## trigonal GaAlAsSb [P3m1, trigonal]
HSE06@PBE results
calculated band gap: 0.98 eV

## monoclinic GeSi3 [P2/m, monoclinic], +0.8% biaxial strain in the (001) plane
HSE06@PBE results
remark: doubtful: a single step from semilocal orbitals may not be sound here
calculated smallest direct gap: 0.786 eV

## tetragonal Ta-Nb-Ru compound Ta2NbRu3 [P4/mmm, tetragonal], -3% biaxial strain in the (001) plane
PBE results
strain normal to the (001) plane: 3.479 %

## B1 LiCl
PBEsol results
remark: without LO-TO splitting
top optical phonon: 207 cm⁻¹
observed: LiCl (Fm-3m): highest zone-centre phonon 201 cm⁻¹ (film, far-infrared transmission)

## tetragonal NaCa2LaTi4O12 [P-42m, tetragonal]
PBE0 results
calculated band gap: 4.09 eV

## WMoS4 (tungsten molybdenum sulfide), 2D sheet, -0.75% biaxial strain in its plane
Stillinger-Weber (force field) results
energy relative to the unstrained cell: 1.453 meV/atom
mean in-plane stress, positive in tension: -1.127 N/m

## monoclinic CdZnO2 (cadmium zinc oxide) [Cm, monoclinic], -0.75% biaxial strain in the (001) plane
GLLB-SC results
calculated band gap: 1.28 eV

## BaSrCuO3 [Imm2]
PBEsol results
lattice constant a: 3.661 Å
lattice constant b: 4.028 Å
lattice constant c: 12.74 Å
density: 5.946 g/cm³
mean distance to the nearest neighbour: 2.150 Å
shortest distance from O to its first shell of neighbours: 1.898 Å